tetragonal As2 Ca1 Ni2 (I4/mmm, #139) by DFT-PBEsol -> calculated band gap 0.00 eV [measured: band gap 0 eV (a metal, no gap)]
KH (Fm-3m) by DFT-r2SCAN -> calculated band gap 3.88 eV